r2SCAN meta-GGA predicts that a Mg dopant on a Mn site in full-Heusler MnCo2Ge (1/8 substitution) has an electronic DOS in a window of about ±0.4 eV centered on the Fermi energy of 0.413 states/eV per atom, a spin polarization around the Fermi energy of 46.96 %, a total magnetic moment per cell of 35.43 μB and a largest atomic spin magnetic moment of 3.275 μB. optPBE-vdW gives Cr substituting for Sn in La2Sn2O7 (Fd-3m) (1 in 8) a theoretical ε(lowest unoccupied) − ε(highest occupied) of 0.097 eV. r2SCAN-L predicts that a neutral Pd vacancy in MnPt4PdAs (P4/mmm) (28-atom cell) has an electronic DOS in a window of about ±0.4 eV centered on the Fermi energy of 0.398 states/eV per atom, a spin polarization around the Fermi energy of 25.20 %, a total magnetic moment per cell of 18.26 μB and a largest atomic spin magnetic moment of 4.074 μB. MACE-MPA-0 (machine-learned potential) gives a neutral Al antisite on the Sb site (next to 4 Al) in ordered Ga0.125Al0.875As0.5Sb0.5 (R3, No. 146) (vs. pure elements, 32 atoms/cell) a formation energy of 1.3 eV. DFT-LDA gives Sc substituting for U in UNi2Al3 (Cmmm) (1 in 6) an electronic DOS in a window of about ±0.4 eV centered on the Fermi energy of 1.132 states/eV per atom, a spin polarization around the Fermi energy of 8.50 %, a total magnetic moment per cell of 1.562 μB and a largest atomic spin magnetic moment of 1.520 μB. OFR2 predicts that an Au dopant on an Ag site in PtAg3 (Pm-3m, No. 221) (1/24 substitution) has an electronic DOS in a window of about ±0.4 eV centered on the Fermi energy of 0.338 states/eV per atom. r2SCAN meta-GGA predicts that the neutral Nb vacancy (site 2 of 3) in Zr2Nb5C3 (R-3m, No. 166) (40-atom supercell) has a mean radial displacement of the defect's first coordination shell (positive outward) of 0.005 Å and a maximum host-atom displacement of 0.107 Å. r2SCAN meta-GGA gives the neutral O vacancy (4-fold site) in RbAmCO5 (P6_3/mmc, No. 194) (vs. pure elements, 48 atoms/cell) (remark: doubtful: it includes the strain energy of another functional's geometry) a formation energy of 2.5 eV. DFT (PBEsol) gives the (010) face of CeCrS3 (Pnma, No. 62) (5.6 Å thick) a workfunction of 4.7 eV. r2SCAN meta-GGA predicts that CaCuF5 (P-1, No. 2) (remark: not the ground state) has an electronic DOS in a window of about ±0.4 eV centered on the Fermi energy of 0.094 states/eV per atom, a spin polarization around the Fermi energy of 15.66 % and a largest atomic spin magnetic moment of 1.266 μB. PET-MAD-S 1.6 (machine-learned potential) gives ordered KHf0.75Ti0.25S2 (R-3m, No. 166) a G_Hill of 33.95 GPa, a VRH Young's modulus of 85.56 GPa, a C11 of 113.3 GPa, a C12 of 33.35 GPa, a C13 of 34.83 GPa and a C33 of 102.5 GPa. HSE06 hybrid DFT gives Mg2AgInSe4 (I-42m, No. 121) a theoretical largest eigenvalue gap in the neighborhood of the Fermi level of 2.230 eV and a theoretical ε(lowest unoccupied) − ε(highest occupied) of 2.230 eV. mBJ predicts that a neutral Al vacancy (4-fold site) in Al2NP (R3m) (52-atom cell) has a total magnetic moment per cell of 1 μB and a largest atomic spin magnetic moment of 0.282 μB. DFT (PBEsol) gives LaSnSbO6 (P312) a C33 of 155.9 GPa, a C44 of 59.31 GPa, a polycrystalline Poisson's ratio ν (Hill average) of 0.322, a polycrystalline longitudinal sound velocity of 5.845 km s⁻¹, a polycrystalline transverse sound velocity of 2.995 km s⁻¹ and a Debye characteristic temperature from elastic data of 412.1 K. r2SCAN meta-GGA gives an Al dopant on a Sn site (4-fold site) in MgIr2Sn2 (P2/c, No. 13) (1/12 substitution) a substitution energy E_sub of -0.7 eV. r2SCAN meta-GGA predicts that Ta2Mn3Ge (R-3m, No. 166) has an electronic DOS in a window of about ±0.4 eV centered on the Fermi energy of 0.713 states/eV per atom, a spin polarization around the Fermi energy of 5.74 % and a largest atomic spin magnetic moment of 2.058 μB. rev-vdW-DF2 gives a Si dopant on a Sb site in BiSbTe (Pnma, No. 62) (1/8 substitution) a substitution energy E_sub of 1.1 eV. rVV10 gives the (100) surface of CaMgIn (P4/nmm) (13.4 Å film) (remark: doubtful) an electronic DOS in a window of about ±0.2 eV centered on the Fermi energy of 0.544 states/eV per atom. DFT (PBEsol) gives BaLa2Ru6Sb6 (Fmmm, No. 69) (remark: doubtful: it relaxed to a cell whose proportions differ from the given one's by over 8%) a mean atomic volume of 22 A^3/atom. SCAN+rVV10 predicts that neutral H at an interstitial site in BaO8Cl2 (Fddd, No. 70) (44-atom supercell) has a total magnetic moment per cell of 1 μB and a largest atomic spin magnetic moment of 0.479 μB. r2SCAN meta-GGA predicts that a neutral Sn antisite on the Si site (site 2 of 9) in ordered Sn0.0625Ge0.375Si0.5625 (Pm, No. 6) (32-atom supercell) has a mean radial displacement of the defect's first coordination shell (positive outward) of 0.144 Å and a maximum host-atom displacement of 0.176 Å. DFT-LDA gives a Ni dopant on an Ag site in α′-Ag3In (1/24 substitution) (remark: doubtful) an electronic DOS in a window of about ±0.4 eV centered on the Fermi energy of 0.351 states/eV per atom. HSE06 hybrid DFT predicts that the (010) face of ordered Mg0.25Zn0.75S0.25Se0.75 (Cm, No. 8) (6.0 Å thick) has a surface energy σ of 0.4 J m⁻². Experimentally, TaPt3 (Pmmn) has a volume of 15.39 Å³/atom (diffraction). DFT (PBEsol) predicts that TaPt3 (Pmmn, No. 59) has a mean atomic volume of 15 A^3/atom.